Calculated properties

MnFeCo₃Ni₃ (R3̄m, rhombohedral) by r²SCAN => net spin moment 1.7 μB/atom
CsCl-type MnRh, -2% (001) biaxial strain by PBEsol => net spin moment 2.0 μB/atom
TiCo2 (Fd-3m), on the lattice of ZrCo2 by LDA => net spin moment 0.0 μB/atom
CrC (P6̄m2, hexagonal), at the lattice parameters of WC by PBE => net spin moment 0.0 μB/atom
Li₃Fe₃NbO₈ (R3̄m, rhombohedral), +1.5% [0001] uniaxial strain by PBE => net spin moment 0.9 μB/atom
CuCo₂ (P6̄m2, hexagonal) by PBE => net spin moment 1.1 μB/atom
HfCoSi (F4̄3m, cubic) by revPBE => net spin moment 0.3 μB/atom
1T-CrTe₂ by rVV10 => net spin moment 0.8 μB/atom; vs expt.: saturation moment per atom = 0.5667 μB